DFT results

Janus SnSSe; HSEsol; calculated Eg: 1.39 eV; vs measured: SnSSe (alloy, P-3m1): band gap = 1.59 eV (nanostructure, diffuse reflectance)
Ta2W3MoN6 (space group Amm2), +4.5% uniaxial strain along [010]; PET-MAD-S 1.6 (machine-learned potential); volume: 10.5 Å3/atom
cubic Hf3N4 (space group I-43d); PBEsol (remark: without LO-TO splitting); highest Γ-point phonon frequency: 686 cm-1
corundum-type indium(III) oxide, (0001)-plane biaxial strain: +3.6%, cell clamped out of plane; PBE; reciprocal of the direction-averaged inverse hole effective mass: 2.772 m_0; strain energy: 36.91 meV/atom; average in-plane normal stress (+ tensile, − compressive): 11.75 GPa
HfSnS4 (space group Pmmn); PBEsol; reciprocal of the direction-averaged inverse hole effective mass: 0.784 m_0
CaH2O2, freestanding sheet, +0.75% in-plane biaxial strain; PBE; electron affinity: 1.23 eV
HfPtS4 (space group P2/m), +2.4% equibiaxial strain in (100); rev-vdW-DF2; volume: 20.9 Å3/atom
CuAgBr2 (space group R3m), -2% uniaxial strain along [0001]; PBEsol; a-axis lattice constant: 4.104 Å; unit cell dimension c: 20.63 Å; calculated density: 5.482 g cm⁻³; average nearest-neighbor distance ⟨dNN⟩: 2.478 Å; shortest bond length from Cu to its first coordination sphere: 2.424 Å; longest center-to-vertex distance in the Cu coordination polyhedron: 2.460 Å